At the PBEsol level, BaAl2ZrO6 [P2_1/m] shows a mean atomic volume of 14 Å3/atom.
At the PBEsol level, HfZr2TiSe8 [I-42m] (remark: doubtful: the gap is so narrow that the bands may be inverted) shows an average electron effective mass of 1.06 m_e.
According to MACE-MPA-0 (machine-learned potential), w-boron arsenide has a lowest optical phonon frequency at Γ (imaginary shown as negative) of 135.7 1/cm.
At the PET-OMAD-S (machine-learned potential) level, PbGe [F-43m] shows a mean atomic volume of 32 Å3/atom.
At the PBEsol level, In3AlP2As2 [Pmm2] shows a mean atomic volume of 25 Å3/atom.
At the PBE level, w-boron nitride (ε_biax = +0.75% in the (0001) plane) shows a hole eff. mass (directional harmonic avg.) of 0.698 m_e, a strain energy per atom of 2.078 meV per atom and an average in-plane normal stress (+ tensile, − compressive) of 7.558 GPa.
At the PBEsol level, LaScIn6 [P4/mmm] (ε_biax = +2.4% in the (001) plane) shows a mean atomic volume of 25 Å3/atom.
According to PBEsol, ordered Al0.5Ga0.5P0.5As0.5 [Pmc2_1] (at a pressure of 0.5 GPa) (remark: doubtful) has an average high-frequency dielectric constant of 10.23 and a direction-averaged n(0) of 3.198.
At the PET-MAD-S 1.6 (machine-learned potential) level, NaNbOH3 [P-1] (at a pressure of 9 GPa) shows a mean atomic volume of 9 Å3/atom.
At the SevenNet-0+D3(BJ) (machine-learned potential) level, ordered NaTa0.5Nb0.5O3 [R3] shows a lowest optical phonon frequency at Γ (imaginary shown as negative) of 70.07 1/cm.
According to PET-OMat-S (machine-learned potential), LiIrAu [Imma] (-2.4% uniaxial strain along [100]) has a strain energy per atom of 9.841 meV per atom and an axial stress under uniaxial loading (tensile positive) of -7.718 GPa.
According to HSE06@PBE, Ta2O5 (tantala) [Pmmn] (under biaxial strain of -1.5% in the (001) plane, other dimensions fixed) has a computed VBM–CBM gap of 4.2 eV. When unstrained Ta2O5 (phase not stated) is measured, the band gap is 3.9 eV.
At the PET-MAD-S 1.6 (machine-learned potential) level, K2AuAs [Cmcm] (+2% biaxial strain in the (001) plane, other dimensions held) shows a strain energy per atom of 4.004 meV per atom and an average in-plane normal stress (+ tensile, − compressive) of 1.004 GPa.
According to PBE, double perovskite La2CrFeO6 [R-3] (-1% [0001] uniaxial strain) (remark: not the ground state) has a net spin moment of 0.8 Bohr magnetons per atom.
According to GW (G0W0 from PBE), SrMg2N2 [P4mm] (-1% [100] uniaxial strain) has a computed min. direct gap of 2.144 eV.
At the WC level, MoCrSi2 [P2_1] shows an electronic DOS in a window of about ±0.2 eV centered on the Fermi energy of 0.889 states/eV per atom.
According to LAK, Au2AgSn [P-6m2] (ε_biax = -1% in the (0001) plane) has an electronic DOS in a window of about ±0.2 eV centered on the Fermi energy of 0.423 states/eV per atom.
At the PBE level, Mg2Fe2SnSb [Pnma] shows a unit cell dimension a of 6.722 angstrom, a b of 4.456 angstrom and a c-axis lattice parameter of 15.23 angstrom.
At the PBE+D4 level, Ba2H3NO6 [P-62m] (+2% [0001] uniaxial strain) shows a mean atomic volume of 14 Å3/atom. Measurements on unstrained Ba2H3NO6 (P-62m) find a volume of 13.09 Å³/atom (150 K, diffraction).
At the MACE-MPA-0 (machine-learned potential) level, ordered MgSn0.5Ge0.5O3 [R3] shows an enthalpy of formation of -2.2 eV atom⁻¹.
According to PET-OMat-S (machine-learned potential), ordered Ge0.2Si0.8 [C2/m] has an incompressibility of 81 GPa.
According to MACE-MPA-0 (machine-learned potential), TiVO4 [P2_1/c] has a mean atomic volume of 11 Å3/atom.
According to HSE06, a freestanding sheet of ordered GaSe0.5S0.5 (remark: doubtful) has an electron affinity of 3.3 eV.
At the GFN1-xTB (tight binding) level, SnCSi6 [R3m] shows a Hill shear modulus of 31.32 GPa, a modulus of elasticity (Hill average) of 84.87 GPa, a second-order elastic constant C11 of 142.8 GPa, a second-order elastic constant C12 of 67.62 GPa, a second-order elastic constant C13 of 74.91 GPa and a second-order elastic constant C33 of 160.2 GPa.
At the PET-OMat-S (machine-learned potential) level, TlGa2P3 [I-4m2] shows a mean atomic volume of 23 Å3/atom.
At the LDA level, NaTlSe2 [I-4m2] shows a mean atomic volume of 24 Å3/atom.
According to PBEsol, ZrSi3O8 [P-4m2] (ε_biax = +3% in the (001) plane) has an average in-plane normal stress (+ tensile, − compressive) of 2.813 GPa.
At the r2SCAN level, NiMn [P4/mmm] (ε = +1.5% along [001], all other strain components zero) shows a maximum site-projected spin moment of 3.342 μB.
According to SCAN, ordered Ge0.5Si2.5N4 [I-4] has a computed min. direct gap of 4.316 eV.
At the rev-vdW-DF2 level, ordered Sn0.25Ge0.75Se0.75Te0.25 [Pm] (+5.4% shear, axes [100] and [010]) shows an average nearest-neighbor distance of 2.630 angstrom, a min. Te–1NN distance of 2.781 angstrom and a longest Te bond length in the first coordination shell of 3.374 angstrom.
At the MACE-MPA-0 (machine-learned potential) level, Rb2TeCl6 (rubidium hexachlorotellurate) [Fm-3m] shows a polycrystalline longitudinal sound velocity of 2.120 km/s, an isotropic aggregate VS of 1.176 km/s and a θD from elastic constants of 121.4 K.
At the PBE level, BaPbZrNbO6 [P4mm] shows an enthalpy of formation of -2.6 eV atom⁻¹.